| crystal | symmetry | system | theory | remark | result | expt. |
|---|---|---|---|---|---|---|
| Al5N3O3 | Pmm2 | - | r2SCAN+D3(BJ) | - | mean electronic relative permittivity 3.356; long-wavelength refractive index (mean over directions) 1.832 | - |
| phenacite-type Ge<sub>3</sub>N<sub>4</sub> | - | 5 GPa | r2SCAN+D3(BJ)-ATM | - | lowest optical phonon at the zone centre (negative if imaginary) 112.9 cm⁻¹; mean electronic relative permittivity 4.673; long-wavelength refractive index (mean over directions) 2.162; birefringence (extraordinary less ordinary index) 0.034 | Ge3N4 (Fd-3m) at ambient pressure: refractive index = 2.4 (Brillouin scattering combined with laser ultrasonics) |
| anti-CdCl2-type Y<sub>2</sub>C | - | - | rSCAN | - | density of states within about 0.2 eV of the Fermi level 0.783 states/eV per atom; mean Fermi velocity 2.221 10⁵ m/s | - |
| Ti4CoP | I422 | - | DFT-PBEsol | - | volume 14.2 Å³/atom | - |
| Cu<sub>3</sub>AsS<sub>4</sub> | P-43m | biaxially strained by +0.8% in the (001) plane | rMS-RPBEl | - | volume 18.8 Å³/atom | unstrained Cu3AsS4 (Pmn21): volume = 18.27 Å³/atom (diffraction) |
| Ni<sub>2</sub>CeB<sub>2</sub>C | I4/mmm | - | DFT (r2SCAN) | - | lowest optical phonon at the zone centre (negative if imaginary) 138.2 cm⁻¹ | - |
| RhYS | F-43m | - | DFT-PBEsol | - | formation energy -1.05 eV/atom | - |
| Zn<sub>3</sub>CdTe<sub>4</sub> | R3m | - | DFT (LDA) | - | calculated band gap 0.96 eV | - |
| CaBeSSe | P3m1 | - | WC | - | volume 22.6 Å³/atom | - |
| Sc2SnSe | R-3m | - | MACE-MPA-0 (machine-learned potential) | without LO-TO splitting | highest zone-center phonon frequency 193 cm-1 | - |
| In<sub>3</sub>AlNP<sub>3</sub> | Cm | - | DFT-PBEsol | - | volume 21.1 Å³/atom | - |
| ZnLiNO<sub>4</sub> | I-4 | - | HSE06+BSE | - | binding energy of the lowest direct exciton 1.515 eV; energy of the lowest bright exciton 5.726 eV; refractive index at 589 nm with excitons 1.721 | - |
| Al<sub>5</sub>SbAs<sub>4</sub> | Immm | - | SCAN | doubtful: it includes the strain energy of another functional's geometry | formation energy -0.18 eV/atom | - |
| YBaF<sub>5</sub> | P4/mmm | - | HISS | - | calculated band gap 9.79 eV | - |
| Na2PbI4 | Cmmm | -2.4% biaxial strain in the (001) plane | DFT-PBEsol | without LO-TO splitting | highest zone-center phonon frequency 157 cm-1 | - |
| Sc<sub>4</sub>NO<sub>3</sub> | Pm-3m | - | OFR2 | - | volume 10.9 Å³/atom | - |
| AlCo<sub>2</sub>Sc<sub>2</sub> | Immm | - | MACE-MPA-0 (machine-learned potential) | - | lowest optical phonon at the zone centre (negative if imaginary) 136.7 cm⁻¹ | - |
| AgF<sub>2</sub>H | P6<sub>3</sub>/mmc | under +4.5% shear between [1-100] and [0001] | DFT (r2SCAN) | without LO-TO splitting | highest zone-center phonon frequency 2017 cm-1 | - |
| CsRbSi2H4 | P1 | - | hybrid DFT (HSE06) | doubtful: it includes the strain energy of another functional's geometry | energy of mixing from RbSiH2 and CsSiH2 in the C2 structure 2.450 meV/atom | - |
| Ni<sub>2</sub>FeMn<sub>3</sub> | P4/mmm | biaxially strained by +3% in the (110) plane | DFT (r2SCAN) | - | lowest optical phonon at the zone centre (negative if imaginary) 133.7 cm⁻¹ | - |
| L12-ordered PtFe<sub>3</sub> | - | - | DFT-PBEsol | - | volume 12.4 Å³/atom | volume = 12.97 Å³/atom (diffraction) |
| BaSrLuBiO6 | F-43m | - | DFT-PBEsol | - | formation energy -2.46 eV/atom | - |
| PbO | Pnma | 1 GPa | rVV10 | - | calculated band gap 1.57 eV | PbO (phase not stated) at ambient pressure: band gap = 2.8 eV |
| Li2SiS3 | Cmc21 | at 2 GPa | hybrid DFT (HSE06) | - | calculated band gap 4.15 eV | - |